Calculations on cubic Ca₄Ga₃Al₃O₁₃ [No. 218] with r2SCAN, of the electrons alone, at long wavelengths yield a refractive index n of 1.652 and a double refraction of 0.000. Calculations on cubic CsPdBr₃ [No. 221] with HSE06+D3 yield a formation energy per atom of -1.05 eV atom⁻¹. With r2SCAN, from the optical spectrum, we obtain for cubic PtCu₃Al₈ [No. 221] a free-carrier plasma energy of 7.24 eV. Calculations on orthorhombic Y₃GaS₆ [No. 36] with r2SCAN yield a maximum thickness-extensional electromechanical coupling k_t² of 0.1 %, a largest d_33 over all crystal orientations of 1.4 pC/N, a maximum longitudinal piezoelectric stress coefficient of 0.10 C/m², a largest thin-film transverse piezoelectric coefficient e31,f of 0.23 C/m², a g_33,max of 12.6 mV m/N and a largest ratio of the squared effective piezoelectric coefficient e31,f to the absolute permittivity of 0.5 GPa. With r2SCAN, we obtain for rhombohedral Bi₂InGaO₆ [No. 146] a formation energy per atom of -1.58 eV atom⁻¹. With r2SCAN+rVV10 with independent particles and r2SCAN+rVV10's gap, at long wavelengths, we obtain for BaSrAs2 [P63/mmc] a long-wavelength birefringence in the independent-particle approximation of 0.514 and a n(0) (IPA) of 3.08. Measurements on CuI (F-43m) find a band gap of 2.95 eV (sphalerite, 298 K, direct). With DD-r2SCANH with spin-orbit coupling, we obtain for γ-CuI [F-43m] a calculated band gap of 2.82 eV. Calculations on cubic Cs₂AgPBr₆ [No. 225] with r2SCAN+rVV10 yield a formation energy per atom of -1.08 eV atom⁻¹. With r2SCAN+rVV10, we obtain for rhombohedral Tl₃SbS₃ [No. 160] a formation energy ΔE_cp relative to the most competing phases of -8 meV atom⁻¹. With r2SCAN, we obtain for trigonal K₂GaPb₆ [No. 164] a net magnetization of 0.00 μB per atom. As measured, AgNbO3 (Pbcm) has a band gap of 2.8 eV (polycrystal, UV-vis absorption). As measured, AgNbO3 (perovskite type) has a density of 6.782 g/cm³ (X-ray cell volume). With HSE06, we obtain for AgNbO3 [Pm-3m] a calculated minimum direct energy gap of 3.03 eV, a volumetric mass density of 6.70 g cm⁻³ and a formation energy ΔE_cp relative to the most competing phases of 64 meV atom⁻¹. Experimentally, SnSb (phase not stated) has a density of 6.94 g/cm³. With rVV10, we obtain for trigonal SnSb [No. 164] a volumetric mass density of 6.29 g cm⁻³ and a D(E_F) of 0.30 per eV per atom. Calculations on tetragonal CsAgHg₃O₄ [No. 113] (temperature: 300) with Boltzmann equation in PET-MAD, on a structure that the potential relaxed and DFT didn't yield an orientationally averaged κ_ph at T = 300 K from the BTE with MLIP force constants of 0.32 W m-1 K-1, a lattice contribution to the thermal conductivity at 300 K, maximum over all directions (Boltzmann transport, machine-learnt potential) of 0.34 W m-1 K-1, a phonon thermal conductivity κ_ph in the direction where it is lowest, from the Boltzmann equation with an ML potential at 300 K of 0.32 W m-1 K-1, a ratio of κ_L along the most conductive direction to that along the least conductive at 300 K (Boltzmann transport, ML interatomic potential) of 1.06, an isotropic average of κ_l at 300 K in the absence of isotopic disorder (MLFF-based Boltzmann transport calculation) of 0.32 W m-1 K-1 and a mean ratio of phonon linewidth to phonon frequency at 300 K from the Boltzmann equation with MLIP force constants of 5.8 %. With r2SCAN, we obtain for scheelite-type SrMoO₄ [No. 88] a conduction-band density of states effective mass of 2.97 m_0, a m*_e along the lightest axis of 2.21 m_0, a m*_e along the heaviest axis of 6.41 m_0, a splitting between the lowest and next conduction bands at the conduction band minimum of 0.31 eV, a density of states effective mass of holes m_dh of 6.56 m_0 and a hole effective mass in the lightest direction of 2.62 m_0. Calculations on hexagonal ThSe [No. 187] with r2SCAN yield a net magnetization of 0.00 μB per atom. Calculations on orthorhombic LaCoC₂ [No. 38] with r2SCAN+rVV10 yield a volume of 13.5 A^3/atom.